compound, space group, case, measured, theory, remark, result
BaSrTa2N2Se4, I4mm, -, -, SevenNet-0 (machine-learned potential), -, ΔEf -1.1 eV/atom
ordered Ta₀.₅Nb₁.₅Ni, No. 38, -0.8% biaxial strain in the (100) plane, -, r²SCAN, -, "near-Fermi-level density of states (DOS, window half-width ≈ 0.2 eV) 0.798 states/eV per atom; strain energy per atom 1.056 meV per atom; average in-plane stress (σxx + σyy)/2 (tensile > 0) -1.297 GPa"
Ag₂CaS₂, No. 164, -, -, r²SCAN, doubtful, average high-frequency dielectric constant 6.456; polarization-averaged long-wavelength refractive index 2.541
As₂Ga₄PSb, No. 82, -, -, r²SCAN, without LO-TO splitting, highest optical phonon frequency at Γ 339 cm⁻¹
Ga3BP4, Pmm2, -, -, PBEsol, -, bulk modulus B 98 GPa
ordered ZnS₀.₈Te₀.₂, No. 156, -, -, HSE06, -, unit cell dimension a 3.936 Å; lattice constant c 32.28 Å; density ρ 4.468 g cm⁻³; ⟨dNN⟩ 2.375 Å; minimum first-shell coordination distance d_min of Te 2.550 Å; longest Te–X distance (X = first-shell neighbor) 2.653 Å
fluorite-type PtAl2, Fm-3m, +1.2% uniaxial strain along [111], unstrained PtAl2 (Fm-3m): volume 17.20 Å³/atom (diffraction), PBEsol, -, mean atomic volume 17 Å^3/atom
Cu₆SSe₇SnW, No. 160, -, -, PBEsol, -, bulk modulus B 57 GPa
GaSe₃Sn, No. 162, "+1.5% biaxial strain in the (0001) plane, other dimensions held", -, PBEsol+D3, -, calculated bandgap 0.0 eV
CuInTi₂, No. 123, -, -, HSE06, -, min. optical phonon freq. at Γ (imag. as negative) 122.6 cm⁻¹
BrCa₃ClS₂, No. 8, -, -, HSE06, -, me* 0.59 m_0
CuHfMo, No. 129, -, -, PBEsol, -, unit cell dimension a 3.214 Å; lattice constant c 9.169 Å; density ρ 11.85 g cm⁻³; ⟨dNN⟩ 2.673 Å